Calculated properties

crystal & space group & case & expt. & functional & remark & result \\
\hline
BaSrTe2 & R-3m & +1.5% uniaxial strain along [11-20] & - & PBEsol+D3 & - & cell volume per atom 38.2 Å³/atom \\
Ir2 Pb3 Sn1 & Pn-3m & [001]–[110] shear strain: +4.5% & - & GAM & - & lowest zone-centre optic mode frequency (negative when imaginary) 43.60 1/cm \\
Ga2Se2Te & I41md & +4.5% biaxial strain in the (100) plane & unstrained Ga2Se2Te (I41md): a = 7.261, c = 10.72 Å (diffraction) & r2SCAN & - & unit-cell edge length c 11.31 Å; crystallographic density Dx 4.497 g/cm3; average nearest-neighbor distance ⟨dNN⟩ 2.485 Å; shortest Te nearest-neighbour distance 2.559 Å; maximum first-shell bond length around tellurium 2.598 Å; relative change in the (100) interplanar spacing -1.504 % \\
Br1 Ca1 O1 & C2/m & - & - & rVV10 & doubtful & CBM effective mass 1.27 mₑ \\
hcp gold & P6_3/mmc & - & Au (Fm-3m): longitudinal speed of sound 3316 m/s; Au (fcc, Fm-3m): Poisson's ratio 0.42; Au (phase not stated): transverse speed of sound 1200 m/s (from measured elastic properties) & PBEsol & - & elastic stiffness constant C13 135.8 GPa; elastic stiffness constant C33 228.1 GPa; elastic stiffness constant C44 22.71 GPa; isotropic Poisson ratio (VRH) 0.418; vL (polycrystal) 3.336 km/s; transverse elastic wave velocity in the polycrystal 1.255 km/s \\
Li1 Mg1 Na1 Te2 & P3m1 & - & - & vdW-DF2 & - & CBM effective mass 0.18 mₑ \\
As2 Ba2 O8 Sr1 & R-3m & - & - & r2SCAN & doubtful: two programs disagree under PBEsol & As-site bond length averaged over the 4 nearest neighbours 1.693 Å \\
As3 Cu1 Ti2 & P-4m2 & constrained to the CuHf2As3 lattice & - & HSE06 & without LO-TO splitting & ω_max(Γ) 233 1/cm \\